Simulation summary

The (110) surface of Co3GaAl2 (space group P4/mmm) (4.0 Å film) was studied in PBEsol+SOC (remark: doubtful), where its net magnetization equals 0.31 μB/atom.
RuCoSi$_{2}$ (space group P2$_{1}$) was studied in DFT-LDA, where its net magnetization equals 0.00 μB/atom.
The (100) surface of PbCuF4 (space group C2/m) (11.7 Å film) was studied in DFT (PBEsol), where its net magnetization equals 0.17 μB/atom.
Within HSE12, the (10-10) surface of KCrS2 (space group P-3m1) (9.3 Å film) is found to have a net magnetization of 0.75 μB/atom.
Rh$_{2}$Pd$_{13}$(001) surface (space group P$\bar{1}$) (t$_{film}$ = 7.6 Å) was studied in r2SCAN meta-GGA (remark: doubtful), where its net magnetization equals 0.58 μB/atom.
Within DFT (PBEsol), Ni4PdAg3 (space group Fmmm) is found to have a net magnetization of 0.23 μB/atom.
Within r2SCAN meta-GGA, Fe2CoPt3 (space group P2/m) is found to have a net magnetization of 1.62 μB/atom.
Within HSE06 hybrid DFT, Ca$_{4}$FePtO$_{8}$ (space group Cmmm) is found to have a net magnetization of 0.29 μB/atom.
Within r2SCAN meta-GGA, Ba$_{2}$Cu$_{2}$CoO$_{2}$Se$_{2}$ (space group I4/mmm) (remark: doubtful: the cells may be in different spin or electronic states, so their differences needn't come from the stated change) is found to have a net magnetization of 0.30 μB/atom.
Pd$_{2}$NiAu(11$\bar{2}$0) surface (space group R$\bar{3}$m) (t$_{film}$ = 8.3 Å) was studied in r2SCAN meta-GGA, where its net magnetization equals 0.40 μB/atom.
A sheet of CrPS4 (space group C2/m) (1 layer) was studied in HSE06 hybrid DFT, where its net magnetization equals 0.50 μB/atom.
Within r²SCAN+rVV10, La3Fe2B2N3 (space group I4/mmm) is found to have a net magnetization of 0.29 μB/atom.
Within HSE06 hybrid DFT, FeRh$_{4}$ (space group I4/mmm) (remark: not the ground state) is found to have a net magnetization of 0.86 μB/atom.
Within r²SCAN+D3(BJ), a 2D sheet of VTeSe$_{4}$ (space group C2/m) (number of layers: 4) is found to have a net magnetization of 0.18 μB/atom.
GdSi (space group Pnma) was studied in HISS, where its net magnetization equals 3.72 μB/atom. As measured, GdSi (Pnma) has a saturation moment per atom of 3.65 μB (single crystal, in a saturating field, 4.2 K, pulsed-field magnetization up to 40 T).
Within DFT (PBEsol), Mn$_{2}$Co$_{4}$Ga$_{2}$C(101) surface (space group I4/mmm) (t$_{film}$ = 12.6 Å) is found to have a net magnetization of 0.90 μB/atom.